DFT results

Ga$_3$Ir$_4$NiY$_2$ (P$\bar{4}$m2, tetragonal), 193Ir Mössbauer spectrum by r²SCAN => ⟨δ⟩ relative to Ir metal 0.53 mm/s
CeCsTe$_4$ (P4/nbm, tetragonal) by r²SCAN+rVV10 => J$_s$ 0.050 T
WCrB2 (I-4m2) by r²SCAN => W 5d contribution to N(E$_F$) in states per eV per W atom 0.33, Cr 3d contribution to N(E$_F$) in states per eV per Cr atom 0.62, B 2p contribution to N(E$_F$) in states per eV per B atom 0.057
Ga$_2$RbCsAs$_2$O$_7$ (Imm2, orthorhombic) by r²SCAN => m$_e$* 1.40 m₀
Mg$_3$Ba$_2$ (Fdd2, orthorhombic) by r²SCAN => bulk modulus B$_0$ 18 GPa
TcBaO$_4$Br (C2/m, monoclinic) by r²SCAN+rVV10 => main component V$_{zz}$ of the EFG tensor at Ba -4.78 ×10²¹ V/m², barium electric field gradient (EFG) asymmetry parameter 0.40, magnitude of the Ba quadrupole coupling constant 27.3 MHz, highest Ba NQR frequency 14.0 MHz, main component V$_{zz}$ of the EFG tensor at Tc -3.55 ×10²¹ V/m², technetium electric field gradient (EFG) asymmetry parameter 0.31
PtMg$_2$ (Pnma, orthorhombic) by r²SCAN => ΔE$_f$ -0.71 eV per atom; vs experiment: PtMg2 (I4/mcm): formation enthalpy = -195.6 kJ/mol (powder, 298 K, solution calorimetry in tin)
Mo$_2$V$_{13}$ (P$\bar{1}$, triclinic) by r²SCAN => V 3d contribution to N(E$_F$) in states per eV per V atom 0.98, Mo 4d contribution to N(E$_F$) in states per eV per Mo atom 0.46
Ta$_4$CsS$_8$ (R$\bar{3}$m, rhombohedral) by r²SCAN+rVV10 => absorptive part of the interband relative permittivity at 3 eV 1.7, absorptive part of the interband relative permittivity at 5 eV 3.6
Cd3ZnBr8 (R-3m) by r²SCAN+rVV10 => minimum Zn–Br interatomic distance 2.65 Å, minimum Cd–Br interatomic distance 2.76 Å
MoTe$_2$Se$_2$Br (P$\bar{1}$, triclinic) by r²SCAN+rVV10 => average atomic basin volume of molybdenum from Bader analysis 13.9 Å³, average atomic basin volume of tellurium from Bader analysis 31.6 Å³, average atomic basin volume of selenium from Bader analysis 28.0 Å³, average atomic basin volume of bromine from Bader analysis 34.0 Å³
MnMo$_5$W$_6$ (P$\bar{1}$, triclinic) by r²SCAN => minimum W–Mo interatomic distance 2.70 Å, minimum W–W interatomic distance 2.70 Å, minimum Mo–Mn interatomic distance 2.73 Å
AuPtMg$_4$La$_2$ (Amm2, orthorhombic) by r²SCAN => real part of the dielectric function at 633 nm -7.1, dielectric loss factor ε″ at 633 nm wavelength 22
Cs4Pu3Si4O17 (P1) by r²SCAN+U => net spin moment 0.36 Bohr magnetons per atom
Rh$_3$Pr$_2$Si (R$\bar{3}$m, rhombohedral) by r²SCAN (remark: metallic, and in good metals electrons carry most of the heat) => K/G 3.12, longitudinal wave velocity 4.65 km s⁻¹, speed of sound (transverse waves) 2.20 km s⁻¹, Debye velocity 2.48 km s⁻¹, characteristic Debye temperature Θ 280 K, κ$_{ph}$,min 0.72 W/(m·K)
Fe2MnGa (Immm) by r²SCAN => unscreened Drude plasma energy 5.52 eV, smallest principal value of unscreened ħω_p 5.44 eV, energy of the lowest plasmon mode 17.05 eV, plasmonic quality factor −ε$_1$/ε$_2$ at 633 nm 0.23, fraction of incident sunlight absorbed by an opaque specimen 39 %, T$_{vis}$ of a 10 nm film 30 %
Nb$_2$TiO$_7$ (Cm, monoclinic) by r²SCAN => average atomic basin volume of titanium from Bader analysis 7.3 Å³, average atomic basin volume of niobium from Bader analysis 9.5 Å³, average atomic basin volume of oxygen from Bader analysis 15.0 Å³
Rh$_3$NiCo$_2$ (Cmmm, orthorhombic) by r²SCAN => unscreened plasma frequency 6.24 eV, rms electron group velocity at E$_F$ 4.48 ×10⁵ m/s, ρ·λ 7.04 ×10⁻¹⁶ Ω m², lowest Drude plasma frequency 5.87 eV, ħω_p (max) 6.54 eV, ρ × λ (best axis) 5.98 ×10⁻¹⁶ Ω m²
Mg3Cu8Sn (R3m) by r²SCAN => shear modulus μ 44.4 GPa, E 117 GPa, Poisson ratio 0.32, ρ 6.85 g cm⁻³, bulk modulus (K) 110 GPa, universal anisotropy 0.39
sodium scandium chloride Na3ScCl6 (P21/c, #14) by r²SCAN => elastic stiffness C44 12.4 GPa, elastic stiffness C55 9.1 GPa, elastic stiffness C66 15.8 GPa, elastic stiffness C15 -1.3 GPa, elastic stiffness C25 -1.7 GPa, elastic stiffness C35 4.4 GPa
Cu$_2$Mg$_2$Sr (C2/m, monoclinic) by r²SCAN => Sr 4d contribution to N(E$_F$) in states per eV per Sr atom 0.74, Cu 3d contribution to N(E$_F$) in states per eV per Cu atom 0.066
Pd$_2$HfLa (R$\bar{3}$m, rhombohedral) by r²SCAN => C$_{abs}$/V of a small sphere in water (400–700 nm) 20 μm²/μm³, C$_{abs}$/V of a small sphere in water (700–1350 nm) 5.4 μm²/μm³
BeTe (P$\bar{3}$m1, trigonal) by r²SCAN shifted to the HSE06 gap + spin-orbit coupling => computed blueshift of the absorption onset from the bandgap 1.49 eV, optical absorption edge at 10 μm⁻¹ (direct transitions only) 4.37 eV, 589 nm absorption coefficient due to k-conserving transitions 0.00 per μm, ideal solar cell efficiency for a 0.5 μm thick absorber with direct absorption only 0.4 %
CaRh4Ge6 (I-42m) by r²SCAN => CIE 1976 lightness 76, a* value -2, CIELAB b* (+ yellow, − blue) 1, chroma (C*$_{ab}$) 3
InFe$_8$Ta$_3$ (P3m1, trigonal) by r²SCAN => g(E$_F$) 0.64 per eV per atom
ZnCu$_2$Ni (I$\bar{4}$m2, tetragonal) by r²SCAN => unscreened plasma frequency 6.92 eV, rms electron group velocity at E$_F$ 8.32 ×10⁵ m/s, ρ·λ 8.68 ×10⁻¹⁶ Ω m², lowest Drude plasma frequency 6.18 eV, ħω_p (max) 8.19 eV, ρ × λ (best axis) 6.29 ×10⁻¹⁶ Ω m²
ZnV$_5$ (Cmmm, orthorhombic) by r²SCAN => R at λ = 450 nm 50 %, R at λ = 550 nm 52 %, R at λ = 633 nm 54 %, R at λ = 650 nm 55 %
Ga$_7$ZnAg$_4$ (P$\bar{3}$m1, trigonal) by r²SCAN => R at λ = 450 nm 80 %, R at λ = 550 nm 81 %, R at λ = 633 nm 82 %, R at λ = 650 nm 82 %
CuYF$_5$ (C2/c, monoclinic) by r²SCAN => minimum Cu–F interatomic distance 1.87 Å, minimum Y–F interatomic distance 2.16 Å
MnCo$_3$Cu$_2$O$_8$ (P4$_3$32, cubic) by r²SCAN+U => m(Cu) -0.42 μ_B, m(Mn) 2.84 μ_B
Co$_4$B$_2$S$_6$O$_{25}$ (P$\bar{1}$, triclinic) by r²SCAN+U => density-of-states mass of conduction electrons 19 m₀, conduction band effective density of states N$_c$ at 300 K 2e+21 cm⁻³, ΔE to next CB (same spin) 0.03 eV, energy offset to the CBM of the other spin channel 0.09 eV, effective mass (holes) 17 m₀, density of states effective mass of holes 9.1 m₀
La4PTe3 (R-3m) by r²SCAN+rVV10 => R at λ = 450 nm 23 %, R at λ = 550 nm 17 %, R at λ = 633 nm 13 %, R at λ = 650 nm 13 %